Computed values

NaGe₃P₃ (Pmc2₁) (on the r2SCAN structure) was studied in an optimally tuned hybrid with spin-orbit coupling, where its calculated band gap equals 1.92 eV. Experimentally, it has an optical gap of 2.06 eV (at an unstated temperature, by diffuse reflectance).
alpha-MnS was studied in PBEsol, where its calculated band gap equals 0.00 eV.
Within revTPSS, rhombohedral Bi₂Te₃ (R3̄m) is found to have a longitudinal speed of sound of 2.46 km/s, a transverse speed of sound of 1.46 km/s and a Debye temperature of 142 K. Measurements on it find a longitudinal speed of sound of 2600 m/s (bulk reference value), a transverse speed of sound of 1.55 km/s (polycrystal, 300 K, resonant ultrasound) and a Debye temperature of 155 K (calorimetric, low-temperature limit).
Within revTPSS, ilmenite TiCoO₃ is found to have a spin moment of Co of 2.46 μB. When it is measured, the ordered moment is 3.08 μB (for Co, at 1.5 K, by neutron diffraction, on a powder).